{"formula": "La2YAlO6", "sg": "P3m1", "xc": "DFT (PBE)", "hole effective mass (harmonic mean over directions) [m_0]": 3.242}
{"formula": "AgIn", "sg": "P4/mmm", "case": "started as Cmmm", "xc": "PBEsol+SOC", "DOS within ~0.2 eV of E_F [states/eV per atom]": 0.344, "Fermi-surface average of v_F [10⁵ m/s]": 12.72}
{"formula": "Be3ZnO4", "sg": "Amm2", "case": "+0.75% uniaxial strain along [010]", "xc": "DFT (PBE)", "maximum distance from Zn to its first-shell neighbors [angstrom]": 1.969, "mean ε_trans [%]": -0.160}
{"formula": "PdPb2", "sg": "I4/mcm", "case": "+1% biaxial strain in the (001) plane", "xc": "r2SCAN meta-GGA", "average volume per atom [Å³ per atom]": 23.9, "experiment": "unstrained PdPb2 (I4/mcm): volume 22.95 Å³/atom (diffraction)"}